Computed values

Task: estimate the MACE-MPA-0 (machine-learned potential) result for titanium(IV) nitride (Ti3N4) (space group Pnma).
Answer: K0 217 GPa
Experimentally, Ti3N4 (I-43d) has a bulk modulus of 290 GPa (X-ray P-V equation of state in a diamond anvil cell).

Q: What does MACE-MPA-0 (machine-learned potential) give for Ag3Pt4Rh (space group P3m1)?
A: The K0 is 154 GPa.

Q: What does GGA-PBEsol give for Tl4SiC4 (space group P63mc)?
A: The K0 is 85 GPa.

Task: estimate the r²SCAN result for vanadium digermanide (VGe2) (space group P6_222).
Answer: K0 147 GPa

Q: What does PET-OMat-S (machine-learned potential) give for CrMo4 (space group I4/m)?
A: The K0 is 240 GPa.

Task: estimate the r²SCAN+rVV10 result for CdSr2O2I2 (space group C2/m).
Answer: K0 39 GPa

Task: estimate the MACE-MPA-0 (machine-learned potential) result for Al4B3P3As4 (space group R3m).
Answer: K0 80 GPa

Task: estimate the r²SCAN result for zirconium germanate (ZrGeO4) (space group I4_1/amd).
Answer: K0 212 GPa
When ZrGeO4 (I41/a) is measured, the bulk modulus is 238 GPa.

Task: estimate the HSE result for PbSnV6 (space group Pm-3) (at the lattice parameters of V6AlSn).
Answer: K0 235 GPa

Task: estimate the GGA-PBEsol result for SrCaTi2N4 (space group P4mm).
Answer: K0 137 GPa

Q: What does GGA-PBEsol give for Pd6Ca2B (space group Fm-3m)?
A: The K0 is 133 GPa.

Q: What does HSE give for AlZr2O (space group P6_3/mmc)?
A: The K0 is 153 GPa.

Task: estimate the PET-OMat-S (machine-learned potential) result for Cu2Rh5Mn (space group I4/mmm).
Answer: K0 170 GPa

Q: What does GGA-PBEsol give for Pt2GeSn (space group Fdd2)?
A: The K0 is 153 GPa.

Q: What does PET-OMat-S (machine-learned potential) give for FeCuCaGe2 (space group I-4m2) (remark: not the ground state)?
A: The K0 is 82 GPa.

Task: estimate the GGA-PBEsol result for TaCr3Cu2S8 (space group R-3m) (remark: not the ground state).
Answer: K0 94 GPa

Task: estimate the GGA-PBEsol result for TiNiSi-type PtTiGe.
Answer: K0 189 GPa

Task: estimate the r²SCAN result for B2 RhGa (space group Pm-3m).
Answer: K0 209 GPa

Q: What does PET-MAD-S 1.6 (machine-learned potential) give for Rb2LiNF6 (space group Fm-3m)?
A: The K0 is 52 GPa.

Task: estimate the PET-OMAD-S (machine-learned potential) result for Cu3AgGa5 (space group I-4m2).
Answer: K0 87 GPa

Task: estimate the PET-OMat-S (machine-learned potential) result for ZnAuNi3 (space group C2/c).
Answer: K0 164 GPa

Task: estimate the rev-vdW-DF2 result for PdSe6Br2 (space group P-1).
Answer: K0 21 GPa

Task: estimate the HSE result for In2MgSe2Te2 (space group C2).
Answer: K0 26 GPa

Task: estimate the rev-vdW-DF2 result for Au2N2C2SO (space group Pm).
Answer: K0 14 GPa